At the PBEsol level, BeNi (Pm-3m) (remark: without LO-TO splitting) shows a highest Γ-point phonon frequency of 501 cm-1.
As measured, unstrained ZrH2 (I4/mmm) has a volume of 9.09 Å³/atom (diffraction). At the PET-OMAD-S (machine-learned potential) level, tetragonal zirconium dihydride (uniaxial [100] strain of -3.6%) shows an average volume per atom of 9.0 Å³/atom.
At the PBEsol level, Ti3CdC (Pm-3m) shows a calculated energy gap of 0.00 eV.
At the WC level, B1 calcium sulfide shows a hole effective mass mh* harmonically averaged over directions of 0.473 mₑ.
At the r2SCAN level, O3Sn2Zn (P-3m1) shows a calculated density of 7.041 g/cc, an average distance from each atom to its closest neighbor of 2.353 Å, a lattice parameter along the a axis of 3.294 Å, a unit cell dimension c of 8.803 Å and a mean bond length between the Sn site and its 6 nearest neighbours of 2.513 Å.
At the HSE06@PBE level, Al3As2N (I-4m2) shows a calculated energy gap of 1.04 eV.
According to r2SCAN, CHfSiZr (P4/mmm) has a DOS near EF (about ±0.2 eV) of 0.154 states/eV per atom and a mean magnitude of the group velocity on the Fermi surface of 4.997 10⁵ m/s.
At the PBEsol level, PtSbSc (F-43m) (keeping the ScNiSb lattice) shows a calculated minimum direct band gap of 1.924 eV.
According to PBEsol, Be4SeTe3 (P-43m) has an average volume per atom of 20.8 Å³/atom.
At the LDA level, AgRh3 (Pm-3m) shows an average volume per atom of 14.0 Å³/atom.
At the PBEsol level, C2HfNb (I4_1/amd) shows a calculated density of 10.60 g/cc, an average distance from each atom to its closest neighbor of 2.257 Å, a lattice parameter along the a axis of 4.520 Å, a unit cell dimension c of 9.057 Å and a mean bond length between the Nb site and its 6 nearest neighbours of 2.259 Å.
At the PET-MAD-S 1.6 (machine-learned potential) level, Nb2TaW (Fm-3m) shows a Voigt–Reuss–Hill shear modulus of 42.46 GPa, a VRH Young's modulus of 116.3 GPa, an elastic stiffness coefficient c11 of 191.2 GPa, an elastic stiffness coefficient c12 of 128.2 GPa, an elastic stiffness coefficient c44 of 51.87 GPa and an isotropic Poisson ratio (VRH) of 0.370.